## Sn4Pt (Ccce, orthorhombic), (001) surface plane, 12.8 Å thick layer
r2SCAN results
work function: 4.36 eV
experiment: Sn4Pt (orthorhombic Sn4Pt, Ccce): work function 4.7 eV (film, (010) face, photoemission secondary electron cut-off)

## stishovite (SiO2) (P42/mnm), (110) surface, 5.9 Å film
HSE06@PBE results
conduction band minimum below the vacuum level: 3.22 eV
experiment: SiO2 (amorphous): electron affinity 0.9 eV (300 K, approximate)

## CsCl-type CuSc
MACE-MPA-0 (machine-learned potential) results
volume per atom: 17.3 A^3/atom
experiment: volume 17.26 Å³/atom (diffraction)

## zinc-blende gallium phosphide, (110) surface plane, 3.9 Å thick layer
HSE06@PBE results
E_vac − E_VBM: 6.07 eV
experiment: ionisation energy 5.98 eV (single crystal, (110) face, 1x1 surface)

## WNi (P4/mmm)
LDA results
remark: doubtful: it includes the strain energy of another functional's geometry
enthalpy of formation: 0.04 eV/atom

## Al3ScY2La2O12 (P-4, tetragonal)
PBE results
remark: doubtful: it includes the strain energy of another functional's geometry
enthalpy of formation: -3.27 eV/atom

## bcc indium, (110) surface plane, 15.7 Å thick layer
PW91 results
remark: doubtful: it includes the strain energy of another functional's geometry
surface energy σ: 0.24 J m-2
experiment: In (I4/mmm): mean surface energy 0.63 J/m² (generally measured just below melting point)

## wurtzite indium phosphide (P63mc, hexagonal), (10-10) surface plane, 10.9 Å thick layer
revPBE+D3(BJ) results
E_vac − E_VBM: 5.04 eV
experiment: InP (F-43m): ionisation energy 5.7 eV (photoemission threshold)

## nickel trialuminide (Cmmm, orthorhombic), neutral vacancy on the Al sublattice (next to 8 Al and 4 Ni), periodic cell with 32 atoms
PBEsol results
mean outward relaxation of the nearest neighbours around the defect: -0.144 Å
largest displacement magnitude among host-lattice atoms: 1.433 Å

## SnAuIn3 (Cm, monoclinic), (010) surface plane, 3.5 Å thick layer
PBEsol results
surface energy σ: 0.56 J m-2

## zirconium carbosulfide MAX phase, P at the C position, 1/8 substitution
LDA results
remark: doubtful: it includes the strain energy of another functional's geometry
substitution energy: 0.27 eV

## defect chalcopyrite ZnGa2Se4 (I-4)
MACE-MPA-0 (machine-learned potential) results
volume per atom: 25.4 A^3/atom